Simulation summary

When PdTe (P63/mmc) is measured, the formation enthalpy is -0.2 eV/atom (298 K) and the cohesive energy is 626 kJ/mol, or 3.24 eV per atom (heats of formation). the RPA on formation and cohesion (on PBEsol's orbitals) gives kotulskite (palladium monotelluride) an energy of formation from the elements within the RPA of -0.35 eV/atom and a RPA atomization energy per atom of 3.19 eV/atom.
DFT (PBE) gives NpMgGe (P4/nmm) a density of 8.33 g/cc, a ΔE vs. competing phases of 90 meV per atom, a cohesion energy of 3.58 eV/atom and a DOS(EF) of 1.46 per eV per atom.
DFT (r2SCAN) gives CaTc₂C₂ (Fddd) a net magnetic moment μ of 0.00 μ_B/atom.
DFT (r2SCAN) gives SrP₂N₄ (Imm2) a volume per atom of 12.5 Å³ per atom.
r2SCAN+U predicts that Cs₂TlNiO₄ (P1̄) has a formation energy from the elements of -1.13 eV/atom.
r2SCAN+U predicts that Rb3Mn2Br7 (I4/mmm) has a density of 3.85 g/cc and a ΔE vs. competing phases of 11 meV per atom.
optB86b-vdW predicts that ordered Hg₀.₅Cd₀.₅F₂ (Pmc2₁) has a formation energy from the elements of -1.87 eV/atom.
DFT (PBE) gives Tl2TiCl6 (Fm-3m) a net magnetic moment μ of 0.00 μ_B/atom.
DFT (r2SCAN) predicts that La₂C₂Te (C2/m) has a formation energy from the elements of -1.00 eV/atom.
When K2BaSnS4 (trigonal) is measured, the density is 3.295 g/cm³ (153 K, calculated from the unit cell, X-ray). r2SCAN+rVV10 predicts that K2BaSnS4 (I-42m) has a density of 3.08 g/cc and a cohesion energy of 3.85 eV/atom.
DFT (r2SCAN) predicts that LiZrGe (P4/nmm) has a density of 5.38 g/cc, a cohesion energy of 4.38 eV/atom and a DOS(EF) of 0.48 per eV per atom.
Experiment gives U3O8 (Cmcm) a volume of 15.27 Å³/atom (diffraction). r2SCAN+U gives U3O8 (Cmcm) a volume per atom of 15.4 Å³ per atom.